First-principles data

MACE-MPA-0 (machine-learned potential) gives neutral antisite Cu on the Ga sublattice (CuGa) in copper indium gallium oxide CuInGa4O8 (F-43m) (28-atom supercell, referenced to the pure elements) an energy of formation of 2.8 eV. optB88-vdW predicts that the (100) facet of lanthanum ruthenium germanide LaRuGe3 (I4mm) (6.6 Å thick film) has an electron work function of 4.0 eV. HSEsol predicts that the (010) facet of Pt7Cu5 intermetallic (C2/m) (12.1 Å thick film) (remark: doubtful: it includes the strain energy of another functional's geometry) has a surface energy γ of 2.3 J/m². r²SCAN gives the (11-20) facet of UCuGa intermetallic (P63/mmc) (9.1 Å thick film) a theoretical energy gap of 0.0 eV. TM gives the (100) surface of YPtZnAl2 (I4mm) (12.2 Å film) a density of states N(E) averaged over approximately E_F ± 0.2 eV of 0.687 states/eV per atom. r²SCAN predicts that P incorporated on the Ge sublattice (PGe) in pyrite-type GeN2 (substituted fraction x = 1/8) has a unit-cell edge length a of 4.688 Å, an average distance from the dopant site to its 6 nearest neighbors of 1.998 Å and a volume change per atom of 0.332 %. PBE0 gives the copper silver gallium selenide CuAgGa2Se4 (I-4) an atomic volume of 23 Å³/atom. vdW-DF3-opt1 gives Rh incorporated on the Pd sublattice (RhPd) in delafossite PdCoO2 (R-3m) (substituted fraction x = 1/7) a density of states N(E) averaged over approximately E_F ± 0.4 eV of 0.429 states/eV per atom. r2SCAN+D3(BJ) predicts that Sb incorporated on the Te sublattice (SbTe) (site 2 of 2) in Pt2S2SeTe (P3m1) (substituted fraction x = 1/6) has a substitutional energy of 0.0 eV. r²SCAN gives the cobalt nickel palladium antimonide CoNi5PdSb (I212121) a theoretical energy gap of 0.0 eV. PET-OMat-S (machine-learned potential) gives the (11-20) facet of Sc4Pt3Ga intermetallic (R-3m) (11.6 Å thick film) a surface energy γ of 1.1 J/m². HSE06 gives Hf4NiGe4 (C2/m) a density of states N(E) averaged over approximately E_F ± 0.4 eV of 0.352 states/eV per atom. PET-OMat-S (machine-learned potential) predicts that Ti2Ta2Zn intermetallic (Fmmm) has a formation energy from the elements of 0.0 eV atom⁻¹. LDA predicts that the Rb2HgGeSe4(001) surface (I-42m) (13.8 Å thick film) has an electron work function of 5.3 eV. r2SCAN+D3(BJ) predicts that the (001) facet of cadmium diarsenide (CdAs2) (P41212) (5.1 Å thick film) has an E_vac − E_CBM of 3.3 eV. PBEsol predicts that Mn incorporated on the Ti sublattice (MnTi) (3-fold site) in tungsten titanium carbide WTiC2 (P31m) (substituted fraction x = 1/9) has a density of states N(E) averaged over approximately E_F ± 0.4 eV of 0.474 states/eV per atom. HSE06 predicts that the cesium aluminum telluride CsAlTe2 (I4/mcm) has a theoretical energy gap of 2.8 eV. PBEsol predicts that W2Ru3Ir3 intermetallic (Pm) has a density of states N(E) averaged over approximately E_F ± 0.4 eV of 0.554 states/eV per atom. PBEsol predicts that a (10-10)-cut slab of TaMoFe4 intermetallic (roughly 8 angstroms thick) has a unit-cell edge length a of 4.660 Å, a b-axis length of 7.686 Å, a mean nearest-neighbour (NN) spacing of 2.403 Å and a thickness between the outermost atoms of 6.875 Å. PBEsol gives Ti2SnO6 (P-31m) an atomic volume of 11 Å³/atom. PBEsol predicts that the (001) facet of zirconium cobalt phosphide ZrCo4P2 (P42/mnm) (3.5 Å thick film) has a density of states N(E) averaged over approximately E_F ± 0.2 eV of 1.144 states/eV per atom, a DOS spin polarization near E_F of -36.43 % and a maximum local spin moment of 0.953 μ_B. PBEsol predicts that the (010) facet of hafnium zirconium titanium nitride Hf2ZrTiN4 (C2/m) (7.9 Å thick film) has a surface energy γ of 3.0 J/m². HSE06 gives the λ-manganese(IV) oxide(001) surface (8.0 Å thick film) (remark: not the ground state) a theoretical energy gap of 2.7 eV. As measured, bulk MnO2 (P42/mnm) has a band gap of 0.26 eV (powder). r2SCAN+rVV10 predicts that the (100) facet of Fe6Ga2Al intermetallic (C2/m) (3.9 Å thick film) (remark: doubtful: the cells may differ in a second way, such as a distortion that only some of them made, so their differences needn't come from the stated change) has an electron work function of 4.0 eV.